Calculated properties

TiSn3O8 (titanium tin oxide) in Immm, -2% biaxial strain parallel to (001) / PBEsol / volume 11.4 Å³/atom
ordered CuInTe1.5S0.5 in C2 / PET-OMat-S (machine-learned potential) / volume 28.5 Å³/atom
Nb2Mo3Se10 (niobium molybdenum selenide) in Cm, -1.2% biaxial strain parallel to (001) / GFN1-xTB (tight binding) (remark: doubtful: it relaxed to a cell whose proportions differ from the given one's by over 8%) / volume 18.3 Å³/atom
Y5Nb2O12 (yttrium niobium oxide) in C2/m, +1% biaxial strain parallel to (001) / PBEsol / volume 13.3 Å³/atom
FeBaSb2O6 in R3 / vdW-DF-C09 (remark: doubtful: it relaxed to a cell whose proportions differ from the given one's by over 8%) / volume 14.9 Å³/atom
PbSnMgSe3 in P21/m / SOGGA / volume 27.5 Å³/atom
CeAuGe (cerium gold germanide) in P6_3mc / PBEsol / volume 21.8 Å³/atom; vs expt.: volume = 22.79 Å³/atom (diffraction)
Fe5B2Si in I4/mcm / MACE-MPA-0 (machine-learned potential) / volume 9.6 Å³/atom
La2Ni2O5 (lanthanum nickel oxide) in C2/c, external pressure of 4 GPa / PET-OMat-S (machine-learned potential) / volume 12.7 Å³/atom
Ba4GaTaO8 (barium gallium tantalum oxide) in Cmmm / MACE-MPA-0 (machine-learned potential) / volume 16.3 Å³/atom
Sn4ZnAlIn4Mg2 in I222, -0.5% biaxial strain parallel to (010) / PBEsol / volume 24.2 Å³/atom
Mg7MnO8 (magnesium manganese oxide) in P4/mmm, -1% strain applied along the [110] axis / rigid-ion Morse (force field) / volume 9.7 Å³/atom
Nb-W compound NbW7 in P4/mmm, +3.6% strain applied along the [110] axis / r2SCAN+SOC / volume 16.4 Å³/atom
ordered Ba0.5Ca0.5Se0.5Te0.5 in Cm / PBEsol / volume 33.2 Å³/atom
Ca2IrO4 (calcium iridium oxide) in I4/mmm / LAK / volume 13.1 Å³/atom; vs expt.: Ca2IrO4 (P-62m): volume = 11.70 Å³/atom (diffraction)
Co3P2O8 in Cmce / r2SCAN / volume 9.8 Å³/atom; vs expt.: Co3P2O8 (P21/c): volume = 11.17 Å³/atom (diffraction)